Simulation summary

SnNaAs [P6<sub>3</sub>mc] by the RPA on formation and cohesion (on PBEsol's orbitals) => RPA cohesive energy 2.70 eV atom⁻¹
H<sub>6</sub>O<sub>2</sub>KAl<sub>3</sub>F<sub>12</sub> [R-3m] by G₀W₀@r²SCAN => calculated min. direct gap (G0W0, incl. SOC) 12.51 eV, smallest vertical gap minus band gap by single-shot GW including spin-orbit effects 0.03 eV
Zn2FeO3 [I-4m2], start: HSE06 by spin-polarised G₀W₀@HSE06 (with PBEsol+U's spin-orbit coupling added) => E<sub>g</sub> (HSE06+G0W0+SOC) 1.46 eV, CBM spin splitting (G0W0+SOC, HSE06 starting point) 0.00 eV, onset of unoccupied d states measured from E<sub>C</sub> (G0W0+SOC, HSE06 starting point) 3.19 eV
BiHgSrRb [F-43m] by r²SCAN => crystallographic density D<sub>x</sub> 6.64 g/cm^3, decomposition energy ΔE<sub>d</sub> (compound minus competing phases) 46 meV atom⁻¹, atomisation energy per atom 1.98 eV atom⁻¹
NbCsBr<sub>3</sub> [P6<sub>3</sub>/mmc] by r²SCAN+rVV10 => maximum local magnetic moment 1.66 μB, saturation magnetisation μ_0M_s 0.00 T, energy of the lowest non-ferromagnetic order relative to the ferromagnetic state -184 meV per magnetic atom
CoTlCs<sub>2</sub>F<sub>6</sub> [Fm-3m] by r²SCAN+U => crystallographic density D<sub>x</sub> 5.55 g/cm^3, decomposition energy ΔE<sub>d</sub> (compound minus competing phases) 21 meV atom⁻¹
IrS<sub>2</sub> (iridium disulfide) [Pnnm] by r²SCAN => enthalpy of formation -0.41 eV atom⁻¹; vs experiment: IrS2 (Pnma): formation enthalpy = -138 kJ/mol
NaTaO<sub>3</sub> (sodium tantalate) [R-3] by r²SCAN => shear modulus 44.9 GPa, elastic modulus 116 GPa
V<sub>3</sub>Bi<sub>2</sub>Na<sub>2</sub>F<sub>17</sub> [P-1] by r²SCAN+rVV10 => net magnetic moment μ 0.00 μB/atom
LaIrAs [I41md] by r²SCAN => enthalpy of formation -1.17 eV atom⁻¹
BiCaNa [P6<sub>3</sub>/mmc] by r²SCAN+rVV10 => shear modulus 16 GPa, elastic modulus 42 GPa
PaBiCs<sub>2</sub>O<sub>6</sub> [Fm-3m] by r²SCAN => crystallographic density D<sub>x</sub> 8.05 g/cm^3, decomposition energy ΔE<sub>d</sub> (compound minus competing phases) 23 meV atom⁻¹, atomisation energy per atom 4.95 eV atom⁻¹
Ba2EuNiTa2O9 [I4/mmm] by r²SCAN+U => enthalpy of formation -3.11 eV atom⁻¹
ScTlSe<sub>2</sub> [P6<sub>3</sub>/mmc] by r²SCAN => crystallographic density D<sub>x</sub> 6.40 g/cm^3, decomposition energy ΔE<sub>d</sub> (compound minus competing phases) 24 meV atom⁻¹, atomisation energy per atom 4.22 eV atom⁻¹
Na<sub>5</sub>VO<sub>8</sub>S [P2<sub>1</sub>] by r²SCAN => enthalpy of formation -2.13 eV atom⁻¹
VRbO<sub>2</sub> [I-42d] by PBE => crystallographic density D<sub>x</sub> 4.02 g/cm^3, decomposition energy ΔE<sub>d</sub> (compound minus competing phases) 185 meV atom⁻¹, atomisation energy per atom 5.02 eV atom⁻¹, density of states at the Fermi level 0.29 per eV per atom
IrNa<sub>2</sub>H<sub>7</sub> [Imm2] by r²SCAN => crystallographic density D<sub>x</sub> 3.87 g/cm^3, decomposition energy ΔE<sub>d</sub> (compound minus competing phases) -51 meV atom⁻¹, atomisation energy per atom 2.93 eV atom⁻¹
Ti<sub>2</sub>ClF<sub>5</sub> [Amm2] by r²SCAN+rVV10 => net magnetic moment μ 0.25 μB/atom
Cr<sub>2</sub>O<sub>5</sub> (dichromium pentoxide) [C2/c] by r²SCAN+U => net magnetic moment μ 0.29 μB/atom
Al<sub>6</sub>Pd<sub>9</sub>Sc<sub>2</sub>La<sub>2</sub> [R-3m] by PBE => volume 17.7 Å3/atom
MgTeO<sub>3</sub> (magnesium tellurite) [P6<sub>3</sub>22] by r²SCAN+rVV10 => bulk modulus B 39 GPa
TlKI<sub>2</sub> [C2/m] by HSE06 => calculated band-gap energy 3.63 eV
Be<sub>3</sub>Fe [Pm-3m] by PBE => maximum local magnetic moment 1.58 μB, saturation magnetisation μ_0M_s 0.54 T, abs(P(E<sub>F</sub>)) 33 %, energy of the lowest non-ferromagnetic order relative to the ferromagnetic state 114 meV per magnetic atom
SbBO<sub>3</sub> [I4<sub>1</sub>] by PBE => crystallographic density D<sub>x</sub> 1.50 g/cm^3, decomposition energy ΔE<sub>d</sub> (compound minus competing phases) 84 meV atom⁻¹, atomisation energy per atom 5.43 eV atom⁻¹
AuTm<sub>3</sub>C [Pm-3m] by r²SCAN (remark: 4f moments left out) => net magnetic moment μ 0.23 μB/atom
MoCl4 [P2/c] by r²SCAN+U+rVV10 => crystallographic density D<sub>x</sub> 3.14 g/cm^3, decomposition energy ΔE<sub>d</sub> (compound minus competing phases) 2 meV atom⁻¹; vs experiment: MoCl4 (α, P-31c): density = 3.192 g/cm³
CrNaRbO<sub>4</sub> [P3] by r²SCAN => crystallographic density D<sub>x</sub> 3.33 g/cm^3, decomposition energy ΔE<sub>d</sub> (compound minus competing phases) 2 meV atom⁻¹, atomisation energy per atom 4.49 eV atom⁻¹
Laves phase Ni<sub>3</sub>Ti<sub>2</sub>Si by r²SCAN => maximum local magnetic moment 0.57 μB, saturation magnetisation μ_0M_s 0.26 T, abs(P(E<sub>F</sub>)) 42 %
BaFe₂O₅Y [Pmma] by r²SCAN => maximum local magnetic moment 3.59 μB, saturation magnetisation μ_0M_s 0.00 T, energy of the lowest non-ferromagnetic order relative to the ferromagnetic state -169 meV per magnetic atom
CuTlSe [P4/nmm] by HSE06 => calculated band-gap energy 0.39 eV; vs experiment: CuTlSe (P4/nmm): band gap = 0.56 eV (polycrystal, doped, Arrhenius fit of Hall carrier density)
RhTiSi [Pnma] by r²SCAN => crystallographic density D<sub>x</sub> 6.91 g/cm^3, atomisation energy per atom 5.96 eV atom⁻¹, density of states at the Fermi level 0.83 per eV per atom
Hg3AsTeBr [P3] by r²SCAN+rVV10 => calculated band-gap energy 2.08 eV